First-principles data

Compound, Symmetry, Theory, V/N [A^3/atom], experiment
HgZnSeS, R3m, r2SCAN+rVV10, 23.9, -
silver orthosilicate, P42/n, r²SCAN, 14.5, volume 14.75 Å³/atom (diffraction)